How well do first-principles methods describe BaSbO3 (Fm-3m)?

Highest zone-center phonon (calculated without LO-TO splitting)
- expt.: 672 cm⁻¹ (breathing-distorted cubic perovskite, powder, Raman scattering)
- calculated, DFT (r2SCAN): 611 cm⁻¹

Direct gap
- expt.: 2.54 eV (smallest direct gap, breathing-distorted cubic perovskite, powder, 300 K, diffuse reflectance spectroscopy)
- calculated, hybrid DFT (HSE06): 2.70 eV
- calculated, DFT (r2SCAN): 2.11 eV
- calculated, r2SCAN+rVV10: 2.09 eV
- calculated, G₀W₀@r2SCAN: 3.01 eV
- calculated, r2SCANh: 2.77 eV